At the HSE06 level, Cs1 O2 Tm1 in P63/mmc (remark: 4f levels left out) shows a calculated least direct gap of 4.41 eV. At the PBE level, Sm1 Zn2 in Imma (remark: 4f levels left out) shows a calculated band gap of 0.00 eV. According to r²SCAN, on the structure from r²SCAN, of the electrons alone, at long wavelengths, sulvanite Cu3NbSe4 in P-43m has a refractive index in r2SCAN of 2.636 and a birefringence in r2SCAN of 0.000. According to r²SCAN+U, Ni5 O6 in C2/m has a formation energy of -0.97 eV per atom. According to HSE06, Bi1 F3 in Pnma has a calculated band gap of 6.78 eV. At the PBE level, F4 H3 Lu1 O1 in Cc shows a volume of 10.4 Å³ per atom. At the r2SCAN level, Eu1 Ni4 P4 Sr1 in P4/mmm shows a net magnetic moment of 0.00 μB per atom. At the r2SCAN level, Ba1 Ge2 in P63/mmc shows a net magnetic moment of 0.00 μB per atom. At the r²SCAN+rVV10 level, Ba1 Mg2 N2 in I4/mmm shows a net magnetic moment of 0.00 μB per atom. At the r²SCAN+rVV10 level, Cu1 N2 O6 in P-1 shows a volume of 11.1 Å³ per atom. In the lab, Cu1 N2 O6 (Pmn21) shows a volume of 12.92 Å³/atom (diffraction). At the HSE06 level, Lu1 O8 Rb1 W2 in P4/nnc shows a calculated band gap of 5.87 eV. At the the learned potential PET-OMATPES, at its own relaxed structure and not DFT's level, Ca1 Na1 O6 V2 in C2/m shows a volume, as a learned potential alone relaxes it of 13.41 Å³ per atom, a formation energy, as a learned potential alone relaxes it of -2.705 eV per atom and an energy above rivals, as a learned potential alone relaxes it of 39 meV per atom. According to r²SCAN+U+rVV10, Br6 Re1 V1 in P42/m has a formation energy of -0.70 eV per atom. According to HSEsol, K1 P3 Zn4 in R-3m has a net magnetic moment of 0.00 μB per atom. According to r²SCAN+U, F3 Mn1 O3 W1 in P1 has a shear modulus of 40.9 GPa and a Young's modulus of 85.5 GPa. According to a learned potential, on a structure that the potential relaxed and DFT didn't, H8 Mg1 O8 S1 in P1 has a volume by a learned potential, on a structure that it relaxed and DFT didn't of 8.77 Å³ per atom, a formation energy by a learned potential, on a structure that it relaxed and DFT didn't of -1.502 eV per atom and an energy above rivals by a learned potential, on a structure that it relaxed and DFT didn't of 18 meV per atom. Measurements on H8 Mg1 O8 S1 (P21/c) find a volume of 8.84 Å³/atom (diffraction). Measurements on H8 Mg1 O8 S1 (P21/c) find a formation enthalpy of -596.7 kcal/mol (298 K).